Simulation summary

compound & method & magnetization M [Bohr magnetons per atom] & experiment \\
\hline
tetrataenite (NiFe) & LDA & 1.52 & Fe0.5Ni0.5 (alloy, Fm-3m): saturation moment per atom = 1.65 μB (magnetisation) \\